Simulation summary

Compound; Space group; System; Functional; Result; expt.
Li7BiO6; R3; chlorine incorporated on the oxygen sublattice (Cl_{O}) (5-fold site), substitution level 1/12; PBEsol; "cell length a 5.728 Å; c 15.74 Å; average distance from the dopant site to its 5 nearest neighbors 2.408 Å; per-atom volume change ΔV/V0 7.935 %"; -
NiCu2Al3; -; (10-10)-oriented film, thickness ≈ 7 Å, indexed as {211} in the underlying cubic cell; PBEsol; "cell length a 4.132 Å; lattice parameter b 5.065 Å; mean nearest-neighbour distance 2.459 Å; height difference Δz between the highest and lowest atoms 5.654 Å"; -
SnGe2SiO8; P2; -; r²SCAN; "cell length a 4.393 Å; lattice parameter b 5.350 Å; c 4.820 Å"; -
W3MoO12; P4; -; PBE; "cell length a 5.291 Å; c 8.122 Å"; -
ZnIn2S4; -; Se substituting for S (next to 3 Zn) in a sheet, 1 in 16; PBE; "cell length a 3.936 Å; height difference Δz between the highest and lowest atoms 9.980 Å; average distance from the dopant site to its 3 nearest neighbors 2.403 Å; relative change in area per atom 0.877 %"; -
Hf3TiO8; P-43m; -; PBEsol; cell length a 5.030 Å; -
Ni2GaAs; Pmc21; -; PBE; "cell length a 3.568 Å; lattice parameter b 5.793 Å; c 5.357 Å; theoretical density 7.860 g/cm3; mean nearest-neighbour distance 2.362 Å; smallest interatomic separation 2.327 Å"; -
MnP-type nickel monosilicide; -; -; PBEsol; "cell length a 5.113 Å; lattice parameter b 3.355 Å; c 5.503 Å; theoretical density 6.106 g/cm3; mean nearest-neighbour distance 2.263 Å; smallest interatomic separation 2.263 Å"; a = 5.186, b = 3.331, c = 5.625 Å (powder X-ray diffraction, on the paper's own axes), density = 5.92 g/cm³